First-principles data

We ran hybrid DFT (HSE06) on Pb₄SSe₂Te (#160) and found that its calculated band-gap energy is 1.20 eV.
When BaSrBiF (#129) is calculated with PBEsol+D3, the bulk modulus B is 32 GPa.
When Rb₂MgZnF₆ (#225) is calculated with DFT (LDA), the ΔHf is -3.13 eV atom⁻¹.
When CdHgSTe (#25) is calculated with DFT (r2SCAN), the calculated band-gap energy is 0.15 eV.
We ran PET-OMat-S (machine-learned potential) on Nb₃Ti₂Mo (#38) and found that its ΔHf is -0.01 eV atom⁻¹.
We ran LDA (VWN) on Au₄Ag₂ZnCd (#139) (under uniaxial strain of +2% in the [110] direction) and found that its DOS within ~0.2 eV of EF is 0.298 states/eV per atom.
When HfZrVN2 (R3m) is calculated with DFT (r2SCAN), the ΔHf is -1.41 eV atom⁻¹.
When ScInPbI₆ (#149) is calculated with DFT (r2SCAN), the average electron effective mass is 2.76 m₀.
When Rh₂In₃ (#164) (under 8 GPa pressure) is calculated with DFT (r2SCAN), the V/N is 18.2 Å3/atom.
We ran DFT (r2SCAN) on yttrium mononitride (#194) and found that its calculated minimum direct band gap is 1.371 eV. When YN (Fm-3m) is measured, the smallest direct gap is 1.45 eV (powder, optical absorption edge).
When Ba₂LaRuO₆ (#2) (biaxially strained by -0.5% in the (100) plane) is calculated with DFT (r2SCAN) (remark: not the ground state), the minimum optical phonon frequency ω_min at the Γ point (imaginary modes negative) is 27.41 cm-1.
We ran r²SCAN+SOC on Tl₄SbAsBi₂ (#82) and found that its V/N is 37.5 Å3/atom.
We ran r²SCAN+rVV10 on NbWGeC₃ (#156) and found that its V/N is 13.0 Å3/atom.
When LiO (P42/mnm) (-0.8% uniaxial strain along [100]) is calculated with BLYP (remark: without LO-TO splitting), the ω_max(Γ) is 811 cm-1. In experiments on unstrained LiO (P63/mmc), the highest zone-centre phonon is 790 cm⁻¹ (powder, Raman).
We ran hybrid DFT (HSE06) on Ag₂AsS₃ (#44) (remark: doubtful: it relaxed to a cell whose proportions differ from the given one's by over 8%) and found that its Debye temperature from elastic constants is 220.6 K.
We ran DFT (LDA) on In₃AlP₂As₂ (#8) and found that its calculated band-gap energy is 0.49 eV.
We ran DFT (LDA) on SnZrCl₆ (#148) (under uniaxial strain of +0.8% in the [0001] direction) and found that its V/N is 25.0 Å3/atom.
When Ag₂AcScSe₄ (#10) is calculated with DFT (r2SCAN), the maximum zone-centre phonon frequency ω_max of the modelled cell is 219.4 cm-1.
When SrIn2O4 (P21) is calculated with DFT-PBEsol (remark: without LO-TO splitting), the ω_max(Γ) is 628 cm-1.
When In₃GaP₃Sb (#160) (under uniaxial strain of +3% in the [11̄00] direction) is calculated with r²SCAN+SOC, the calculated band-gap energy is 0.15 eV.
When YNbO4 (I41/amd) is calculated with r²SCANh, the calculated band-gap energy is 5.47 eV. In the lab, YNbO4 (C2/c) shows a band gap of 4.4 eV (transmittance).
When BaSrSb₂O₄Cl₂ (#38) is calculated with HISS+SOC, the calculated minimum direct band gap is 4.555 eV.
We ran PET-OMat-S (machine-learned potential) on CuZnGa (#189) and found that its minimum optical phonon frequency ω_min at the Γ point (imaginary modes negative) is 64.77 cm-1.
When Ca₂AgPtIn₄ (#38) is calculated with hybrid DFT (HSE06), the V/N is 23.5 Å3/atom.
We ran SevenNet-l3i5 (machine-learned potential) on YSc3O8 (Cm) (-1.6% biaxial strain in the (010) plane) and found that its V/N is 11.3 Å3/atom.
We ran DFT (r2SCAN) on V₅Mo (#164) (biaxially strained by +2.4% in the (0001) plane) and found that its calculated band-gap energy is 0.00 eV.
When YHf2Rh3 (P4/mmm) is calculated with r²SCAN+SOC, the DOS within ~0.2 eV of EF is 0.733 states/eV per atom.
When CuHfP₂ (#129) is calculated with MS2, the V/N is 14.6 Å3/atom.
We ran TM on PdPt₃S₄ (#69) (remark: doubtful: the gap is so narrow that the bands may be inverted) and found that its harmonic average of the effective mass of holes over crystal directions is 0.412 m₀.
When Zn₂Ga₂S₅ (#164) is calculated with HSE06+D3, the calculated band-gap energy is 2.04 eV.
When Zr₃TaV₄Ge₄ (#107) is calculated with PET-MAD-S 1.6 (machine-learned potential), the V/N is 16.4 Å3/atom.
When GaAl4N5 (Immm) (at 3 GPa) is calculated with PET-OMat-S (machine-learned potential), the V/N is 8.6 Å3/atom.